{"formula": "Cu4AgHf", "sg": "F-43m", "xc": "r2SCAN meta-GGA", "average volume per atom [Å^3/atom]": 14}
{"formula": "RhAl2", "sg": "C2/m", "xc": "OFR2", "remark": "doubtful: it includes the strain energy of another functional's geometry", "ΔEf [eV atom⁻¹]": -0.6}
{"formula": "LiScTe2", "sg": "P-3m1", "xc": "LDA (VWN)", "calculated band-gap energy [eV]": 0.4}
{"formula": "B2 CsI", "xc": "r²SCANh", "calculated band-gap energy [eV]": 5.0, "measured": "band gap = 6.1 eV (300 K, Tl-activated scintillator)"}
{"formula": "Pt2WCr", "sg": "C2/m", "xc": "r2SCAN meta-GGA", "net magnetic moment μ [Bohr magnetons per atom]": 0.6}
{"formula": "Ca2AuCuP2", "sg": "P-6m2", "case": "+1% biaxial strain in the (10-10) plane, other dimensions held", "xc": "r2SCAN meta-GGA", "remark": "without LO-TO splitting", "highest phonon wavenumber at q = 0 (without LO–TO splitting) [cm-1]": 276}
{"formula": "BaFCl", "sg": "P4/nmm", "case": "keeping the EuFCl lattice", "xc": "PBEsol+SOC", "calculated band-gap energy [eV]": 4.6}
{"formula": "SnPtMg", "sg": "F-43m", "xc": "r2SCAN meta-GGA", "DOS within ~0.2 eV of EF [states/eV per atom]": 0.411, "average band velocity magnitude at EF [10⁵ m/s]": 10.03}
{"formula": "SnNi", "sg": "Pmmn", "xc": "HSE03", "average volume per atom [Å^3/atom]": 16, "measured": "SnNi (P63/mmc): volume = 18.18 Å³/atom (diffraction)"}
{"formula": "Al6AuCa", "sg": "P4/mmm", "xc": "HSE06 hybrid DFT", "remark": "without LO-TO splitting", "highest phonon wavenumber at q = 0 (without LO–TO splitting) [cm-1]": 416}
{"formula": "zinc blende MgSe", "xc": "PET-OMAD-S (machine-learned potential)", "mean κ_lat (T = 300 K) [W m-1 K-1]": 11.83, "average κL at room temperature (isotopically pure) [W m-1 K-1]": 12.40}
{"formula": "SnZn", "sg": "C2/m", "xc": "WC", "average volume per atom [Å^3/atom]": 21}